DFT results

Crystal; Space group; System; Method; Remark; Result; lab value
I5K2Mn; No. 107; -; HISS; -; largest local magnetic moment (spin contribution) 4.420 μ_B; -
MgPdPtTi; No. 216; Pt_Mg^{0} defect, 32-atom supercell, elemental reference states; PET-OMat-S (machine-learned potential); -; defect formation energy 0.4 eV; -
GePt2SiTa2; No. 6; -; HSE06; -; "vt (polycrystal) 2.446 km/s; ΘD (elastic) 325.5 K"; -
As2SeSiY4; No. 119; -; HSE06; doubtful: it includes the strain energy of another functional's geometry; formation enthalpy -1.7 eV/atom; -
LaO6SrTi2; No. 31; La_Sr^{0} defect, periodic cell with 40 atoms; HSE06; -; density of states N(E) averaged over approximately EF ± 0.4 eV 0.269 states/eV per atom; -
Cu2CdGeS4; I-42m; neutral Cd vacancy, 32-atom cell, from the pure elements; r²SCAN; -; defect formation energy 2.2 eV; -
As2Te3; P-1; P substituting for As (3-fold site), 1 in 20; r2SCAN+D3(BJ); -; substitution energy 0.4 eV; -
CdMgO4Zn2; No. 119; -; GGA-PBEsol; without LO-TO splitting; maximum zone-center phonon frequency (no LO-TO splitting) 502 cm^-1; -
Sn3SrTi(11-20) slab; No. 194; 3.5 Å thick film; vdW-DF-cx; -; electron work function 4.0 eV; -
HfS4Sc2; No. 65; H_i^{0} defect, 28-atom supercell, elemental reference states; HSE06; doubtful: it includes the strain energy of another functional's geometry; defect formation energy 0.6 eV; -
Ag4BaSb2; No. 136; -; r²SCAN; -; density of states N(E) averaged over approximately EF ± 0.4 eV 0.216 states/eV per atom; -
CoLaZn; No. 157; -; GGA-PBEsol; -; density of states N(E) averaged over approximately EF ± 0.4 eV 0.783 states/eV per atom; -
Si2Ta2Ti(100) slab; No. 127; 9.9 Å thick film; GGA-PBEsol; -; density of states N(E) averaged over approximately EF ± 0.2 eV 0.760 states/eV per atom; -
CdHg2S3; No. 36; -; r²SCAN; -; formation enthalpy -0.4 eV/atom; -
Ga3Al5N7As; Cm; Sn substituting for Ga (site 1 of 3), 1 in 6; GGA-PBEsol; -; density of states N(E) averaged over approximately EF ± 0.4 eV 0.065 states/eV per atom; -
Sc3PtNi2; P4/mmm; (110) surface, 9.0 Å film; HSE06; -; electron work function 3.5 eV; -
CoGaNi2Y4; No. 25; -; PET-OMat-S (machine-learned potential); -; compression modulus 71 GPa; -
O6SrV2(010) slab; No. 12; 7.3 Å thick film; HISS+SOC; -; calculated electronic band gap 4.8 eV; -
CuF6Pb(11-20) slab; No. 148; 10.8 Å thick film; HSE06; -; total magnetic moment per atom 0.1 Bohr magnetons per atom; -
Al3Rh2; No. 164; -; SOGGA11; -; density of states N(E) averaged over approximately EF ± 0.4 eV 0.511 states/eV per atom; -
NiSc6Zn5(010) slab; No. 65; 6.9 Å thick film; HISS; doubtful: it includes the strain energy of another functional's geometry; E_surf 1.6 J/m^2; -
Ir2Cu3Al5; C2/m; -; r2SCAN+SOC; doubtful: it includes the strain energy of another functional's geometry; formation enthalpy -0.5 eV/atom; -
Cd3Hg2SeTe4(100) slab; No. 44; 9.1 Å thick film; vdW-DF3-opt2; -; ionisation energy 5.3 eV; -
BSe; -; Ga_B defect in a sheet, 1/32 substitution; PBEsol+D3; -; "calculated maximum bandgap in the neighbourhood of the Fermi energy 2.636 eV; calculated E_LUMO − E_HOMO 2.636 eV"; -
CGe3(11-20) slab; No. 166; 9.1 Å thick film; GGA-PBEsol; -; E_surf 0.7 J/m^2; -
Cd3Ga2HfO8; No. 1; Ag_Cd defect (site 3 of 3), 1/6 substitution; HSE06; doubtful; calculated maximum bandgap in the neighbourhood of the Fermi energy 1.382 eV; -
monoclinic O2Zr; -; -; MACE-MPA-0 (machine-learned potential); -; volume 12 Å3/atom; volume = 11.74 Å³/atom (diffraction)
BeGeSb2(110) slab; No. 122; 4.1 Å thick film; HSE06; -; ionisation energy 5.3 eV; -
CaGeSeO6; P312; -; r²SCAN; -; calculated electronic band gap 3.6 eV; -
VCr2; I4/mmm; (001) surface, 8.6 Å film; r²SCAN; doubtful; E_surf 2.7 J/m^2; -
In2Ga2BAs5; I-4m2; (100) surface, 4.0 Å film; TASK; -; E_vac − E_CBM 3.7 eV; -
N3Sc2Y(100) slab; No. 59; 9.7 Å thick film; HSE06; -; ionisation energy 3.4 eV; -